Task: estimate the r²SCAN result for LaAu2Ge2 in I4/mmm.
Answer: lattice constant a 4.465 Å and lattice constant c 10.51 Å
Measurements on it find a = 4.422, c = 10.45 Å (ThCr2Si2-type tetragonal, 300 K, powder XRD).

Q: What does r²SCAN give for Ag_{Pd} in PdZrAs in P63/mmc (1 of 12 replaced)?
A: The lattice constant a is 4.198 Å, the lattice constant c is 14.13 Å, the mean distance from the doped site to its 3 nearest neighbours is 2.527 Å and the change in volume per atom is 0.191 %.

Task: estimate the r²SCAN result for Al_{Cd} (site 1 of 3) in Cd3Mg2STe4 in Cm (1 of 9 replaced).
Answer: lattice constant a 14.91 Å, lattice constant b 4.493 Å, lattice constant c 11.11 Å, mean distance from the doped site to its 4 nearest neighbours 2.570 Å and change in volume per atom -0.191 %

Q: What does r²SCAN give for Zr_{Ir} in B2 AlIr in Pm-3m (1 of 16 replaced)?
A: The lattice constant a is 3.018 Å, the mean distance from the doped site to its 8 nearest neighbours is 2.719 Å and the change in volume per atom is 2.601 %.

Q: What does GGA-PBEsol give for a film, in (010) orientation, of TaCr2MnO8 (film thickness ~10 Å, plane indexed on the ordered lattice) (remark: not the ground state)?
A: The lattice constant a is 5.869 Å, the lattice constant b is 6.365 Å, the mean distance to the nearest neighbour is 1.878 Å and the height between the outermost atoms is 8.854 Å.

Task: estimate the r²SCAN result for Ge_{As} (site 1 of 6) in Ga5In2PAs6 in Cm (1 of 18 replaced).
Answer: lattice constant a 7.033 Å, lattice constant b 4.060 Å, lattice constant c 23.59 Å, mean distance from the doped site to its 4 nearest neighbours 2.433 Å and change in volume per atom -0.074 %

Task: estimate the GGA-PBEsol result for Sn substituting for Ag in orthorhombic AgCNS in Pnnm (1 in 8).
Answer: lattice constant a 6.893 Å, lattice constant b 11.27 Å, lattice constant c 4.089 Å, mean distance from the doped site to its nearest neighbour 2.274 Å and change in volume per atom 0.328 %

Task: estimate the r²SCAN result for Rb_{Ba} in BaLiAs in P-6m2 (1 of 8 replaced).
Answer: lattice constant a 4.539 Å, lattice constant c 4.609 Å, mean distance from the doped site to its 12 nearest neighbours 3.501 Å and change in volume per atom 0.812 %

Task: estimate the r²SCAN result for Ni_{Pd} in Heusler InPd2Sc in Fm-3m (1 of 16 replaced).
Answer: lattice constant a 6.516 Å, mean distance from the doped site to its 8 nearest neighbours 2.773 Å and change in volume per atom -0.765 %

Q: What does r²SCAN give for Ta substituting for Ti (site 1 of 3) in Ti4Ni2P3 in Amm2 (1 in 16)?
A: The lattice constant a is 3.460 Å, the lattice constant b is 10.78 Å, the lattice constant c is 6.326 Å, the mean distance from the doped site to its 11 nearest neighbours is 2.706 Å and the change in volume per atom is 0.249 %.

Q: What does r²SCAN give for Cd_{B} (site 2 of 5) in magnesium heptaboride (MgB7) in C2/m (1 of 56 replaced)?
A: The lattice constant a is 10.15 Å, the lattice constant b is 10.56 Å, the lattice constant c is 6.093 Å, the mean distance from the doped site to its 3 nearest neighbours is 2.110 Å and the change in volume per atom is 3.921 %.

Task: estimate the r²SCAN result for Sc2PdZn5 in P21/m.
Answer: lattice constant a 3.543 Å, lattice constant b 9.034 Å and lattice constant c 8.533 Å

Task: estimate the r²SCAN result for In4Pd11FeMg12 in C2/m.
Answer: lattice constant a 15.54 Å, lattice constant b 8.951 Å and lattice constant c 8.869 Å

Q: What does r²SCAN give for P substituting for Se (6-fold site) in a sheet of Bi2Se2Te (1 in 14)?
A: The lattice constant a is 4.227 Å, the height between the outermost atoms is 7.135 Å, the mean distance from the doped site to its 6 nearest neighbours is 2.982 Å and the change in area per atom is -0.540 %.

Task: estimate the r²SCAN result for wurtzite mercury(II) sulfide in P63mc.
Answer: lattice constant a 4.201 Å, lattice constant c 6.855 Å, density 7.374 g/cm³, mean distance to the nearest neighbour 2.569 Å and mean distance from Hg to its 4 nearest neighbours 2.572 Å
As measured, HgS (cinnabar, P3121) has a density of 8.1 g/cm³.

Q: What does r²SCAN give for Al2CuCo in Fm-3m?
A: The lattice constant a is 5.778 Å.